{"formula": "tetragonal LaCoIrGe₂", "sg": "I-4m2, no. 119", "xc": "r2SCAN meta-GGA", "average volume per atom [Å³/atom]": 18.0}
{"formula": "tetragonal LuSi₂NbO₈", "sg": "I-4, no. 82", "xc": "PET-OMat-S+D3(BJ) (machine-learned potential)", "average volume per atom [Å³/atom]": 9.8}
{"formula": "tetragonal MgAlIn₂", "sg": "I-4m2, no. 119", "case": "ε_biax = -1.5% in the (001) plane", "xc": "TM", "average volume per atom [Å³/atom]": 20.9}
{"formula": "tetragonal zinc aluminum selenide", "sg": "I-42m, no. 121", "experiment": "ZnAl2Se4 (I-4): volume 23.58 Å³/atom (diffraction)", "xc": "PET-MAD-S 1.6 (machine-learned potential)", "average volume per atom [Å³/atom]": 24.0}
{"formula": "tetragonal Sc₂RuIn", "sg": "P4/mmm, no. 123", "case": "under an applied pressure of 1.5 GPa", "experiment": "Sc2RuIn (P4/mmm) at ambient pressure: volume 19.23 Å³/atom (293 K, diffraction)", "xc": "SCAN", "average volume per atom [Å³/atom]": 18.9}
{"formula": "rhombohedral Ta₃Mo₃Pt₂", "sg": "R32, no. 155", "xc": "PET-MAD-S 1.6 (machine-learned potential)", "average volume per atom [Å³/atom]": 16.3}
{"formula": "hexagonal VAl₅", "sg": "P6₃22, no. 182", "xc": "GGA-PBEsol", "average volume per atom [Å³/atom]": 15.0}
{"formula": "Co5Si", "sg": "Cmmm", "xc": "PET-OMat-S (machine-learned potential)", "average volume per atom [Å³/atom]": 10.7}
{"formula": "tetragonal NbZrTa₂Ge₂", "sg": "I4mm, no. 107", "xc": "HSE06 hybrid DFT", "average volume per atom [Å³/atom]": 17.8}
{"formula": "trigonal La₅YO₉", "sg": "P31m, no. 157", "xc": "r2SCAN meta-GGA", "average volume per atom [Å³/atom]": 15.9}
{"formula": "orthorhombic IrRh₂Al₃", "sg": "Cmmm, no. 65", "xc": "optB86b-vdW", "average volume per atom [Å³/atom]": 13.4}
{"formula": "BaY3Pd", "sg": "Pm-3m", "xc": "r2SCAN meta-GGA", "average volume per atom [Å³/atom]": 35.4}
{"formula": "monoclinic BiIn₂SbTe₆", "sg": "Pm, no. 6", "case": "ε_biax = +1.5% in the (001) plane", "xc": "r2SCAN+D3(BJ)", "average volume per atom [Å³/atom]": 33.1}
{"formula": "tetragonal KNaCdSnS₄", "sg": "I-4, no. 82", "xc": "DFT-LDA", "remark": "doubtful: it relaxed to a cell whose proportions differ from the given one's by over 8%", "average volume per atom [Å³/atom]": 24.7}
{"formula": "orthorhombic La₂NiCu", "sg": "Amm2, no. 38", "xc": "GGA-PBEsol", "average volume per atom [Å³/atom]": 22.8}
{"formula": "monoclinic ZnPt₂Si₂", "sg": "C2/m, no. 12", "xc": "AM05", "average volume per atom [Å³/atom]": 15.8}